Computed values

formula & symmetry & case & experimental value & theory & volume per atom [A^3/atom] \\
\hline
CdCu$_2$SiTe$_4$ & #40 & - & - & hybrid DFT (HSE06) & 28.4 \\
SnCr$_2$C & #160 & - & - & rMS-RPBEl & 13.3 \\
zinc-blende AlP & F-43m & - & - & DFT (r2SCAN) & 20.6 \\
CH7P7O4 & Pc & +2% biaxial strain in the (100) plane & - & r²SCAN+D3(BJ)-ATM & 15.0 \\
In$_2$PdNi & #25 & (001)-plane biaxial strain: +0.5% & - & r²SCAN+rVV10 & 16.2 \\
WNb$_2$Ta$_3$C$_6$ & #156 & - & - & PET-OMat-S (machine-learned potential) & 11.2 \\
InCrTe$_4$ & #10 & under uniaxial strain of -4.5% in the [010] direction & - & DFT-PBEsol & 26.7 \\
Zr$_3$As$_4$ & #220 & under uniaxial strain of -0.8% in the [001] direction & - & SevenNet-0 (machine-learned potential) & 19.6 \\
PtPd$_5$C$_2$ & #5 & - & - & hybrid DFT (HSE06) & 13.1 \\
C$_2$H$_3$N & #14 & - & volume 9.72 Å³/atom (293 K, diffraction) & rVV10 & 9.7 \\
ScTiCu4Ga2 & P4/mmm & - & - & MACE-MPA-0 (machine-learned potential) & 14.5 \\
Al$_2$GaB$_2$Sb$_5$ & #160 & at 6 GPa & - & DFT (r2SCAN) & 22.9 \\